Simulation summary

Mg3ScZn8 (space group P3m1), neutral magnesium on the zinc site (site 2 of 4), 36-atom supercell, referenced to the pure elements; DFT-HSE06 (remark: doubtful: it includes the strain energy of another functional's geometry); defect formation energy: 0.73 eV
TaW2Mo2 (0001) surface (space group R-3m), thickness t = 13.7 Å; vdW-DF-cx; electronic DOS in a window of about ±0.2 eV centered on the Fermi energy: 0.766 states/eV per atom
ZrTaCo4 (space group F-43m), neutral cobalt vacancy, 24-atom supercell, referenced to the pure elements; MACE-MPA-0 (machine-learned potential); defect formation energy: 2.13 eV
Mg2Tl (space group P31m), neutral thallium vacancy (site 2 of 2), 54-site supercell; DFT-r2SCAN; electronic DOS in a window of about ±0.4 eV centered on the Fermi energy: 0.335 states/eV per atom
Cs2ZnPo2 (space group C2/c), aluminum dopant on a zinc site, 1 of 6 replaced; DFT-PBEsol; unit-cell parameter a: 10.77 angstrom; b-axis lattice constant: 15.42 angstrom; unit cell dimension c: 7.324 angstrom; avg. dopant–NN distance (4 neighbors): 2.849 angstrom; ΔV/V (per-atom volumes): 0.970 %
HfZr2S2Te2Se2 (space group Cm); r2SCAN+D3(BJ); E_form: -1.48 eV/atom
LaMnIn5 (space group P4/mmm); DFT-PBEsol; unit-cell parameter a: 4.682 angstrom; unit cell dimension c: 7.633 angstrom; density: 7.620 g/cc; average nearest-neighbor distance ⟨d_NN⟩: 2.924 angstrom; mean bond length at the Mn site for 8-fold coordination: 2.772 angstrom
Ta11Ru (space group Immm), (001) surface, 20.6 Å film; HISS; E_vac − E_F: 5.07 eV
La2Ir4GaAs3 (space group P-4m2), neutral iridium vacancy (site 3 of 3), 30-atom supercell, referenced to the pure elements; DFT-PBEsol; defect formation energy: 0.76 eV
Mg4Y5Ag (space group P4/mmm), neutral magnesium vacancy (8-fold site), 40-site supercell; DFT-PBEsol; electronic DOS in a window of about ±0.4 eV centered on the Fermi energy: 1.057 states/eV per atom
TaIrAl2 (space group P4/mmm); DFT-r2SCAN; unit-cell parameter a: 2.920 angstrom; unit cell dimension c: 7.020 angstrom
Rh2ZnB (1 1 0) surface (space group Cmcm), thickness t = 13.9 Å; optPBE-vdW; electronic DOS in a window of about ±0.2 eV centered on the Fermi energy: 0.400 states/eV per atom
MnFe2Ni3 (space group C2/m); DFT-r2SCAN; E_form: 0.00 eV/atom
Ca2PF (0 1 0) surface (space group Pmmn), thickness t = 10.6 Å; PBEsol+D3(BJ) (remark: doubtful: it includes the strain energy of another functional's geometry); γ_surf: 1.09 J/m2
awaruite (Ni3Fe); mTASK; electronic DOS in a window of about ±0.4 eV centered on the Fermi energy: 0.494 states/eV per atom; spin polarisation near the Fermi level: -54.62 %; largest on-site spin moment: 3.354 Bohr magnetons; vs experiment: ordered moment = 2.97 μB (for Fe, neutron diffraction)
Ba3Ge4 (0 1 0) surface (space group Immm), thickness t = 5.0 Å; DFT-HSE06; E_vac − E_F: 2.43 eV
tungsten(IV) telluride (WTe2), sheet; DFT-HSE06; calculated E_gap: 1.43 eV
antifluorite dimagnesium germanide (1 1 0) surface (space group Fm-3m), thickness t = 13.5 Å; DFT-r2SCAN; electron affinity (EA): 3.33 eV
K3RbCd2Cl4Br4 (space group Amm2); PET-OMAD-S+D3(BJ) (machine-learned potential); ω_max(Γ) of the simulation cell: 295.6 cm-1
B2 CoFe, scandium dopant on a cobalt site, 6.25% Sc doping; vdW-DF2; electronic DOS in a window of about ±0.4 eV centered on the Fermi energy: 0.973 states/eV per atom; spin polarisation near the Fermi level: -66.48 %; total spin moment m_s of the cell: 67.21 Bohr magnetons; largest on-site spin moment: 2.719 Bohr magnetons
WTiO4 (space group I41md); DFT-HSE06; calculated E_gap: 0.00 eV
Sc3AsTe (space group P21/m); DFT-PBEsol; V/N: 21.8 Å3/atom
ZrCu2Sn (space group P63/mmc), neutral hydrogen interstitial, 32-atom supercell, referenced to the pure elements; DFT-r2SCAN; defect formation energy: 0.76 eV
V4WSn (space group Cmmm); PET-MAD-S 1.6 (machine-learned potential); polycrystalline transverse sound velocity: 2.800 km/s; θ_D^el: 379.0 K
Cs3RbNa2As2 (space group P3m1); WC (remark: doubtful: it includes the strain energy of another functional's geometry); E_form: -0.34 eV/atom
ScCoSn4 (space group Fmmm), zinc dopant on a cobalt site, 1 of 4 replaced; r2SCAN+rVV10; electronic DOS in a window of about ±0.4 eV centered on the Fermi energy: 0.544 states/eV per atom
MgZn3Se3Te (11-20) surface (space group P3m1), thickness t = 4.1 Å; DFT-HSE06; electron affinity (EA): 2.88 eV
Hf2ZrCo (space group Cmc21); DFT-HSE06; V/N: 19.5 Å3/atom
hexagonal Sb2Te (space group P-3m1), niobium dopant on an antimony site (site 3 of 3), 1 of 24 replaced; DFT-HSE06 (remark: doubtful: it includes the strain energy of another functional's geometry); substitution energy E_sub: 2.23 eV
Au2FeCoF12 (space group P-1); DFT-HSE06 (remark: doubtful: it includes the strain energy of another functional's geometry); mixing energy relative to AuCoF6 and AuFeF6 in the P-1 structure: -0.169 meV atom⁻¹
gallium sesquioxide (Ga2O3) (space group R3m), silicon dopant on a gallium site (5-fold site), 1 of 14 replaced; DFT-PBEsol; calculated maximum gap around the Fermi energy: 1.859 eV; calculated energy gap between occupied and unoccupied states: 0.000 eV; vs experiment: undoped Ga2O3 (β, C2/m): band gap = 5.0 eV
WTiSi2 (space group Pmn21); DFT (LDA); electronic DOS in a window of about ±0.2 eV centered on the Fermi energy: 0.474 states/eV per atom